DFT results

| compound | symmetry | system | observed | theory | remark | result |
|---|---|---|---|---|---|---|
| CoAg$_2$Cu$_5$ | P3m1, trigonal | -2.25% uniaxial strain along [1-100] | - | PBE | - | lattice constant a 2.642 Å; lattice constant c 17.43 Å; density 9.176 g/cm³; mean distance to the nearest neighbour 2.568 Å; shortest distance from Co to its first shell of neighbours 2.532 Å; longest distance from Co to its first shell of neighbours 2.789 Å |
| YLuTa$_2$O$_8$ | C2, monoclinic | - | - | r²SCAN | - | lattice constant a 6.967 Å; lattice constant b 10.91 Å; lattice constant c 5.053 Å; density 8.616 g/cm³; mean distance to the nearest neighbour 1.962 Å; β of the conventional cell 130.8 ° |
| Hf$_2$TaNb$_2$C$_5$ | C2/m, monoclinic | - | - | r²SCAN | - | lattice constant a 10.64 Å; lattice constant b 3.202 Å; lattice constant c 7.858 Å; density 11.17 g/cm³; mean distance to the nearest neighbour 2.252 Å; β of the conventional cell 119.5 ° |
| Cu₃Mn₄YO₁₂ | Im3̄, no. 204 | - | a = 7.252 Å (CaCu3Mn4O12 type) | PBE+U | - | lattice constant a 7.417 Å |
| ZnSnN2 | R3m | - | - | PBE | - | lattice constant a 3.425 Å; lattice constant c 16.63 Å; density 6.255 g/cm³; mean distance to the nearest neighbour 2.065 Å; shortest distance from N to its first shell of neighbours 2.037 Å; longest distance from N to its first shell of neighbours 2.141 Å |
| Tb$_3$Ni$_2$Tl$_2$P$_4$ | P$\bar{3}$m1, trigonal | - | - | PBE | - | lattice constant a 3.981 Å; lattice constant c 17.45 Å |
| MgB$_2$H$_8$ | P$\bar{3}$m1, trigonal | - | MgB2H8 (γ, Ia-3d): density 0.5431 g/cm³ | rev-vdW-DF2 | - | lattice constant a 4.593 Å; lattice constant c 5.455 Å; density 0.900 g/cm³; mean distance to the nearest neighbour 1.279 Å |
| Mn$_6$RuPtN$_2$ | P4/mmm, tetragonal | - | - | PBE | doubtful | lattice constant a 3.882 Å; lattice constant c 7.754 Å; density 9.291 g/cm³; mean distance to the nearest neighbour 2.091 Å; shortest distance from N to its first shell of neighbours 1.931 Å; longest distance from N to its first shell of neighbours 1.946 Å |
| TiS$_3$ | P2$_1$/m, monoclinic | -0.75% biaxial strain in the (001) plane | TiS3 (P21/m): a = 4.968, b = 3.401, c = 8.81 Å (295 K, powder X-ray diffraction, on the paper's own axes); unstrained TiS3 (P21/m): density 3.22 g/cm³ (pycnometry) | PBE+D3(BJ) | - | lattice constant a 4.861 Å; lattice constant b 3.350 Å; lattice constant c 8.693 Å; density 3.406 g/cm³; mean distance to the nearest neighbour 2.246 Å; shortest distance from Ti to its first shell of neighbours 2.448 Å |
| Ni$_5$AuZn$_6$ | Pmmm, orthorhombic | +1% biaxial strain in the (100) plane | - | PBEsol | - | lattice constant a 3.335 Å; lattice constant b 5.409 Å; lattice constant c 8.117 Å; density 10.01 g/cm³; mean distance to the nearest neighbour 2.508 Å; shortest distance from Zn to its first shell of neighbours 2.476 Å |
| GaP | R$\bar{3}$m, rhombohedral | at 12 GPa | GaP (cubic -43m, F-43m) at ambient pressure: density 4130 kg/m³ | LDA | - | lattice constant a 3.654 Å; lattice constant c 18.28 Å; density 4.748 g/cm³; mean distance to the nearest neighbour 2.199 Å |
| HfWCo | Fmmm, orthorhombic | -1.5% biaxial strain in the (100) plane | - | PBEsol | - | lattice constant a 4.982 Å; lattice constant b 8.422 Å; lattice constant c 8.509 Å; density 15.68 g/cm³; mean distance to the nearest neighbour 2.544 Å; shortest distance from Co to its first shell of neighbours 2.491 Å |
| PdPb$_2$ | I4/mcm, tetragonal | at 1 GPa | PdPb2 (CuAl2 type, I4/mcm) at ambient pressure: a = 6.849, c = 5.833 Å (X-ray diffraction) | PBEsol | - | lattice constant a 6.850 Å; lattice constant c 5.792 Å; density 12.73 g/cm³; mean distance to the nearest neighbour 2.930 Å; shortest distance from Pb to its first shell of neighbours 2.947 Å; longest distance from Pb to its first shell of neighbours 3.652 Å |
| Zn$_6$SeTe$_5$ | P3m1, trigonal | +1% uniaxial strain along [1-100] | - | PBEsol | - | lattice constant a 4.262 Å; lattice constant c 20.85 Å; density 5.654 g/cm³; mean distance to the nearest neighbour 2.582 Å; shortest distance from Te to its first shell of neighbours 2.614 Å; longest distance from Te to its first shell of neighbours 2.638 Å |
| TaMoN | P4/nmm, tetragonal | -1.5% biaxial strain in the (110) plane | unstrained TaMoN (Z phase, filled θ-CuTi type, P4/nmm): a = 3.081, c = 7.8 Å | r²SCAN | - | lattice constant a 3.070 Å; lattice constant c 7.718 Å; density 13.28 g/cm³; mean distance to the nearest neighbour 2.168 Å; shortest distance from Ta to its first shell of neighbours 2.172 Å; longest distance from Ta to its first shell of neighbours 2.233 Å |
| BiGaSe2Te | R3m | - | - | PBE+D3(BJ) | - | lattice constant a 3.977 Å; lattice constant c 28.50 Å; density 7.201 g/cm³; mean distance to the nearest neighbour 2.796 Å |
| TaW$_2$N$_3$ | P$\bar{6}$m2, hexagonal | -2% biaxial strain in the (0001) plane | - | PBE | - | lattice constant a 2.841 Å; lattice constant c 8.780 Å; density 15.98 g/cm³; mean distance to the nearest neighbour 2.193 Å; shortest distance from Ta to its first shell of neighbours 2.214 Å; longest distance from Ta to its first shell of neighbours 2.214 Å |
| V$_2$H | I4$_1$/amd, tetragonal | - | a = 6.001, c = 6.619 Å (β1, tetragonal) | PBE | - | lattice constant a 5.881 Å; lattice constant c 6.694 Å; density 5.904 g/cm³; mean distance to the nearest neighbour 1.800 Å; shortest distance from H to its first shell of neighbours 1.800 Å; longest distance from H to its first shell of neighbours 1.800 Å |
| Sr$_2$HfMnO$_6$ | P4/mmm, tetragonal | -1% uniaxial strain along [001] | - | PBE | not the ground state | lattice constant a 4.046 Å; lattice constant c 7.812 Å; density 6.554 g/cm³; mean distance to the nearest neighbour 2.108 Å; shortest distance from Hf to its first shell of neighbours 2.023 Å; longest distance from Hf to its first shell of neighbours 2.065 Å |
| W$_3$MoTe$_8$ | Pm, monoclinic | +2.25% uniaxial strain along [001] | - | PBE+D3(BJ) | - | lattice constant a 6.263 Å; lattice constant b 3.473 Å; lattice constant c 13.77 Å; density 9.252 g/cm³; mean distance to the nearest neighbour 2.745 Å; shortest distance from Te to its first shell of neighbours 2.710 Å |
| Ti$_5$Pt$_5$Ge$_3$Si$_2$ | R3m, rhombohedral | - | - | PBEsol | - | lattice constant a 4.161 Å; lattice constant c 51.01 Å; density 9.695 g/cm³; mean distance to the nearest neighbour 2.530 Å; shortest distance from Ti to its first shell of neighbours 2.504 Å; longest distance from Ti to its first shell of neighbours 2.593 Å |
| IrCo | R$\bar{3}$m, rhombohedral | +0.5% biaxial strain in the (0001) plane | - | PBEsol | - | lattice constant a 2.648 Å; lattice constant c 12.39 Å; density 16.63 g/cm³; mean distance to the nearest neighbour 2.569 Å; shortest distance from Ir to its first shell of neighbours 2.569 Å; longest distance from Ir to its first shell of neighbours 2.648 Å |
| Mg$_6$LuSc | P$\bar{6}$m2, hexagonal | - | - | PBEsol | - | lattice constant a 6.456 Å; lattice constant c 5.087 Å; density 3.308 g/cm³; mean distance to the nearest neighbour 3.151 Å; shortest distance from Mg to its first shell of neighbours 3.149 Å; longest distance from Mg to its first shell of neighbours 3.260 Å |
| SrFePt | Imma, orthorhombic | - | - | PBEsol | - | lattice constant a 5.143 Å; lattice constant b 5.675 Å; lattice constant c 7.635 Å; density 10.09 g/cm³; mean distance to the nearest neighbour 2.788 Å |
| SnSi$_2$Ge$_3$ | Imm2, orthorhombic | +1.2% biaxial strain in the (001) plane | - | PBEsol | - | lattice constant a 4.091 Å; lattice constant b 12.26 Å; lattice constant c 5.668 Å; density 4.588 g/cm³; mean distance to the nearest neighbour 2.440 Å; shortest distance from Sn to its first shell of neighbours 2.602 Å |
| NbW$_2$Mo$_2$ | Fmm2, orthorhombic | - | - | PBEsol | - | lattice constant a 3.162 Å; lattice constant b 4.476 Å; lattice constant c 22.41 Å; density 13.66 g/cm³; mean distance to the nearest neighbour 2.716 Å; shortest distance from W to its first shell of neighbours 2.707 Å |
| HfTiO$_4$ | R$\bar{3}$m, rhombohedral | at 15 GPa | HfTiO4 (Pbcn) at ambient pressure: density 7.21 g/cm³ | PBEsol | - | lattice constant a 3.435 Å; lattice constant c 16.50 Å; density 8.583 g/cm³; mean distance to the nearest neighbour 2.051 Å; shortest distance from Hf to its first shell of neighbours 2.115 Å; longest distance from Hf to its first shell of neighbours 2.136 Å |
| Ta$_3$NbO$_{10}$ | Pm, monoclinic | at 10 GPa | - | PBEsol | - | lattice constant a 3.831 Å; lattice constant b 3.778 Å; lattice constant c 12.78 Å; density 7.142 g/cm³; mean distance to the nearest neighbour 1.881 Å; shortest distance from O to its first shell of neighbours 1.800 Å |
| Pb$_2$SSe | P4/mmm, tetragonal | -2.4% biaxial strain in the (001) plane | - | PBE | - | lattice constant a 4.223 Å; lattice constant c 6.152 Å; density 7.953 g/cm³; mean distance to the nearest neighbour 2.986 Å; shortest distance from Pb to its first shell of neighbours 2.986 Å; longest distance from Pb to its first shell of neighbours 3.076 Å |
| Sc$_4$InN$_5$ | R$\bar{3}$m, rhombohedral | +2.4% biaxial strain in the (0001) plane | - | PBE | - | lattice constant a 3.308 Å; lattice constant c 38.85 Å; density 4.934 g/cm³; mean distance to the nearest neighbour 2.296 Å; shortest distance from In to its first shell of neighbours 2.355 Å; longest distance from In to its first shell of neighbours 2.355 Å |
| B1 YN | - | - | a = 4.894 Å (diffraction), density 5.87 g/cm³ (cubic) | PBE | - | lattice constant a 4.906 Å; density 5.790 g/cm³; mean distance to the nearest neighbour 2.453 Å; shortest distance from Y to another atom 2.453 Å |
| AsSI | Pnma, orthorhombic | +2% biaxial strain in the (001) plane | - | r2SCAN+D3(BJ) | - | lattice constant a 8.677 Å; lattice constant b 3.936 Å; lattice constant c 9.905 Å; density 4.592 g/cm³; mean distance to the nearest neighbour 2.482 Å; shortest distance from As to its first shell of neighbours 2.256 Å |